At the DFT (LDA) level, TiSn3S8 (P-3m1, #164) shows a calculated direct band gap of 0.509 eV.

According to PET-OMAD-S (machine-learned potential), In4PSb3 (Pmm2) has a Voigt–Reuss–Hill shear modulus of 20.49 GPa, a VRH Young's modulus of 53.49 GPa, a Voigt-Reuss-Hill Poisson ratio ν_VRH of 0.305, a Vickers hardness (empirical model) of 3.094 GPa, a longitudinal acoustic velocity (polycrystalline average) of 3.630 km s⁻¹ and a polycrystalline shear wave velocity of 1.922 km s⁻¹.

According to DFT-PBE, TiSnTe4 (P2/m, #10) has a N(E) within ~0.2 eV of EF of 0.517 states/eV per atom.

At the HSE06@PBE level, MgSnSi2O7 (C2, #5) (+1.12% shear strain between [001] and [010]) shows a calculated direct band gap of 5.090 eV.

At the WC level, Mg4HfSiO8 (F-43m) shows a calculated direct band gap of 4.362 eV.

At the MACE-MPA-0 (machine-learned potential) level, YGa2 (P6/mmm, #191) (+1.5% uniaxial strain along [0001]) shows a softest optical mode frequency at q = 0 (negative if unstable) of 34.18 cm⁻¹.

At the PET-MAD-S 1.6 (machine-learned potential) level, Ca2SnPCl3 (P4/mmm) shows a ΔHf of -1.76 eV/atom.

Measurements on SbSBr (Pnma) find a band gap of 2.22 eV (SbSI type). According to HSE06@PBE, SbSBr (Pnma, #62) has a calculated energy band gap of 2.28 eV.

At the DFT-PBE level, SnGe2 (P-3m1, #164) shows a ΔHf of 0.04 eV/atom.

At the DFT-PBE level, Ca2ScNbO6 (P4/mmm) (remark: doubtful: it includes the strain energy of another functional's geometry) shows a ΔHf of -2.98 eV/atom.

According to SCAN, AlBN2 (R3m, #160) (remark: doubtful) has a reciprocal of the direction-averaged inverse hole effective mass of 0.676 m0.

According to DFT-PBEsol, Sc4In2GaAlN8 (Cm, #8) (+4.5% uniaxial strain along [010]) has an average volume per atom of 11.3 Å^3/atom.

According to DFT-PBE, C49 TiSi2 (Cmcm) has a distance from Ti to its farthest first-shell neighbor of 2.831 Å.

At the DFT-PBEsol level, InGa3P4 (P-4m2, #115) (on the lattice of InGa3As4) shows a bulk elastic modulus of 45 GPa.

At the DFT-PBEsol level, PbMg4S5 (I4/mmm, #139) shows an average volume per atom of 19.5 Å^3/atom.

According to DFT-PBE, Pd4GeSi3 (Pm, #6) has a ΔHf of -0.51 eV/atom.

When LuTaO4 (phase not stated) is measured, the density is 9.75 g/cm³. According to DFT-PBEsol, LuTaO4 (P-4m2) has an a of 3.538 Å, a cell length c of 5.297 Å, a density of 10.51 g/cm³, an average nearest-neighbor distance of 2.073 Å and a smallest separation between any tantalum atom and another atom of 2.008 Å.

At the hybrid DFT (HSE06) level, a sheet of AuCl shows an electron affinity of 3.10 eV.

At the DFT-PBE level, SiGa (Pm-3m, #221) (remark: doubtful) shows a N(E) within ~0.2 eV of EF of 0.440 states/eV per atom.

At the PET-OMat-S (machine-learned potential) level, ZrWTe8 (P422, #89) (remark: without LO-TO splitting) shows a highest optical phonon frequency at Γ of 200 cm⁻¹.

According to optB88-vdW, InAl2N2As (P3m1, #156) has a N(E) within ~0.2 eV of EF of 0.125 states/eV per atom.

At the PET-OMAD-S (machine-learned potential) level, BaSrHf2O6 (P4/mmm, #123) (+0.5% biaxial strain in the (110) plane) shows an average volume per atom of 14.1 Å^3/atom.

At the DFT (r2SCAN) level, a two-dimensional (2D) nanosheet of SnO shows an electron affinity of 2.39 eV.

According to PET-OMat-S (machine-learned potential), TaW4 (R-3m) has an average volume per atom of 16.5 Å^3/atom.

Experiment gives unstrained Cu2O (Pn-3m) a volume of 12.96 Å³/atom (diffraction). At the DFT (LDA) level, cuprite Cu2O (+2.4% biaxial strain in the (001) plane) shows an average volume per atom of 12.2 Å^3/atom.

According to vdW-DF-cx, Co2NiAl6 (P-3m1) has an average volume per atom of 15.1 Å^3/atom.

According to DFT-PBE, CsBa2AsCl2 (P-6m2, #187) (remark: doubtful) has a static dielectric constant ε0 of 14.7.

According to TPSS, a two-dimensional (2D) nanosheet of CPH6F (remark: doubtful) has a VBM depth below vacuum of 6.69 eV.

At the SevenNet-l3i5 (machine-learned potential) level, hexagonal Na3Bi (P63/mmc, #194) (remark: without LO-TO splitting) shows a highest optical phonon frequency at Γ of 170 cm⁻¹.

At the DFT-PBEsol level, MoW2S9 (Cmmm, #65) (at 2 GPa) shows a distance from W to its farthest first-shell neighbor of 2.322 Å and a relative volume change of -2.553 %.

At the DFT-PBE level, KNaSbNbO6 (F-43m, #216) (+1.5% biaxial strain in the (110) plane) shows a calculated energy band gap of 1.98 eV.

At the PBE+U level, GdAgTi2O6 (Pmc21, #26) shows a max. atomic spin moment ms of 6.840 Bohr magnetons.